Formula & Symmetry & Case & Functional & Remark & Result & experiment \\
\hline
Au2Sn & I4/mmm & - & HSE12s & - & DOS within ~0.2 eV of E_F 0.267 states/eV per atom; Fermi velocity averaged over the Fermi surface 12.45 10⁵ m/s & - \\
TaFe2Al & #123 & - & HSEsol & - & calculated HOMO-LUMO energy gap ΔE_HL 0.000 eV & - \\
Ag5Cu2 & C2/m & neutral Cu vacancy, 35-atom cell, Cu-rich & PET-OMAD-S (machine-learned potential) & - & energy of formation 0.69 eV & - \\
YCo2Zn & #160 & - & mBEEF & - & DOS within ~0.2 eV of E_F 0.512 states/eV per atom; Fermi velocity averaged over the Fermi surface 3.970 10⁵ m/s; electron spin polarization in an energy window around E_F 3.73 %; largest atomic spin magnetic moment 1.599 μ_B & - \\
NbSn4S6Se4 & #156 & phosphorus incorporated on the selenium sublattice (site 3 of 4), substitution level 1/12 & r²SCAN & - & DOS within ~0.4 eV of E_F 0.257 states/eV per atom & - \\
rock-salt CrN & Fm-3m & (001) surface, 6.1 Å film & DFT-LDA & not the ground state & DOS within ~0.2 eV of E_F 0.931 states/eV per atom; electron spin polarization in an energy window around E_F 28.41 %; largest atomic spin magnetic moment 1.677 μ_B; MAE (positive for easy axis) 0.013 meV per atom; magnetocrystalline anisotropy energy per unit film area (positive for an easy axis) 0.155 mJ/m²; element-resolved orbital moment for the most magnetic element -0.027 μ_B & - \\
PdNi & #12 & - & MEAM (force field) & - & frequency of the lowest Γ-point optical mode (negative values denote imaginary frequencies) 118.3 1/cm & - \\
BaZnIn4 & #63 & - & PET-OMAD-S (machine-learned potential) & - & frequency of the lowest Γ-point optical mode (negative values denote imaginary frequencies) 37.03 1/cm & - \\
TiPd7 & #225 & neutral titanium vacancy defect, calculated in a cell of 32 atoms & TM & - & DOS within ~0.4 eV of E_F 1.134 states/eV per atom & - \\
Cd4ZnTe5(100) surface & #82 & 5.1 Å thick film & DFT-LDA & doubtful: it includes the strain energy of another functional's geometry & surface energy γ 0.48 J/m2 & - \\
CoCu6 & #166 & - & GGA-PBEsol & - & DOS within ~0.4 eV of E_F 0.509 states/eV per atom; electron spin polarization in an energy window around E_F -35.88 %; largest atomic spin magnetic moment 1.542 μ_B & - \\
germanium disulfide (GeS2) & #137 & rhenium incorporated on the germanium sublattice, substitution level 1/8 & r²SCAN & doubtful: it includes the strain energy of another functional's geometry & substitution energy 1.21 eV & - \\
Rb2OsO2F4 & #12 & neutral osmium vacancy defect, vs. pure elements, 36 atoms/cell & SOGGA & doubtful: it includes the strain energy of another functional's geometry & energy of formation 6.18 eV & - \\
barium chromate (BaCrO4) & #63 & (001) surface plane, 11.9 Å thick film & HSE & - & calculated direct band gap 4.014 eV & bulk BaCrO4 (Pnma): band gap 2.63 eV (powder, UV-visible diffuse reflectance) \\
MnPtSe4 & #12 & - & r²SCAN & not the ground state; doubtful: the moment doesn't fit the electron count, so bands are partly filled on this k-mesh & largest atomic spin magnetic moment 3.529 μ_B & - \\
Pd7Au5(100) surface & #12 & 19.2 Å thick film & EAM (force field) & - & surface energy γ 1.28 J/m2 & - \\
Ca2YCu2 & #127 & - & r²SCAN & - & cell parameter a 7.448 Å; unit-cell edge length c 4.515 Å & - \\
Ni5GeS2 & I4/mmm & neutral Ge-on-S antisite, 32-atom cell & r2SCAN+rVV10 & - & DOS within ~0.4 eV of E_F 0.540 states/eV per atom & - \\
CaLaCo4Ge4(101) surface & #123 & 3.7 Å thick film & HSE & - & calculated bandgap energy 0.00 eV & - \\
Ti2Bi & I4/mmm & (100) surface, 8.1 Å film & PET-MAD-S 1.6 (machine-learned potential) & doubtful: the cells may differ in a second way, such as a distortion that only some of them made, so their differences needn't come from the stated change & surface energy γ 1.33 J/m2 & - \\
Al2Ge2O7 & #11 & indium incorporated on the germanium sublattice (site 1 of 2), substitution level 1/8 & GGA-PBEsol & - & total spin moment per cell 1 μ_B; largest atomic spin magnetic moment 0.394 μ_B & - \\
Fe5Pt2PdNi2 & #123 & - & PET-OMat-S (machine-learned potential) & - & bulk modulus K 179 GPa & - \\
BaPdTe & P63/mmc & Sr substituting for Ba, 1 in 8 & r2SCAN+D3(BJ) & - & substitution energy 0.24 eV & - \\
SrV4O10 & #2 & - & PBEsol+DMFT & - & maximum dynamically screened moment of a d shell in the paramagnetic state 0.896 μ_B; maximum equal-time d-shell moment 1.597 μ_B & - \\